Computed values

LiNbO₃ (001) surface (C2/c), film thickness 9.8 Å by HSEsol -> calculated E_g (direct) 4.148 eV; vs experimental value: bulk LiNbO3 (R3c): smallest direct gap 4.12 eV (optical absorption)
GeSi₂N₄ (010) surface (P2₁/m), film thickness 6.0 Å by HSE06@PBE -> calculated E_g 2.80 eV
HfTi₂N₃ (P3̄m1), Se on the N site (Se(N)) (next to 3 Hf and 3 Ti), substituted fraction x = 1/12 by PBE -> lattice constant a 3.155 Å, c 7.640 Å, average distance from the dopant site to its 6 nearest neighbors 2.464 Å, volumetric strain based on volume per atom 6.148 %
L11 NiCu (112̄0) surface, film thickness 6.2 Å by PBEsol -> density of states within about 0.2 eV of the Fermi energy 1.032 states/eV per atom
TaWS₄ (P3̄m1), Sc on the Ta site (Sc(Ta)), substituted fraction x = 1/6 by PBE+D3(BJ) -> density of states within about 0.4 eV of the Fermi energy 0.289 states/eV per atom
BaSnS₂, thin film exposing the (010) face, t ≈ 12 Å, outermost Ba atoms replaced with Pb by HSE06@PBE -> calculated E_g 2.41 eV
Na2AgIn3S6 (C2/m), (010) surface, 17.0 Å film by r2SCAN -> calculated E_g (direct) 1.714 eV
Ba₂ReGeO₆ (P3̄m1) by PBEsol -> magnetization M 0.27 μB per atom
Bi2TeI (R-3m), As substituting for Te, 1 in 8 by LDA -> calculated gap between the highest occupied and lowest unoccupied levels 0.000 eV
ordered Sc₀.₁₂₅Ga₀.₁₂₅Al₀.₇₅N (C2/m), neutral N monovacancy (V(N)) (next to 4 Al, 1 Ga and 1 Sc), calculated in a cell of 48 atoms by PBEsol (remark: doubtful) -> total magnetization of the cell 0.999 μ_B
InGaS₂Te (010) surface (Imm2), film thickness 11.2 Å by SevenNet-0 (machine-learned potential) (remark: doubtful: the cell's symmetry or starting geometry may have kept it from a lower structure) -> specific surface energy 0.42 J/m2
ordered Al₀.₅Ga₀.₅As₀.₅Sb₀.₅ (Pm) by LDA -> enthalpy of mixing ΔH_mix from the P3m1 end members Ga₂AsSb and Al₂AsSb 3.813 meV/atom
ordered ZrS₁.₅Se₀.₅, isolated sheet by PBEsol -> hole effective mass m_h* harmonically averaged over directions 0.207 m_0
In (Im-3m) by r2SCAN -> lattice constant a 3.762 Å
Sb₂Se₂Te (R3̄m) by PBE+D3(BJ) -> lattice constant a 4.109 Å, c 28.58 Å; vs experimental value: a = 4.115 Å (tetradymite type)
ordered MoS₁.₅Se₀.₅ (Pm), isolated sheet, 1L by r²SCAN+D3(BJ) -> effective mass of electrons 0.46 m_0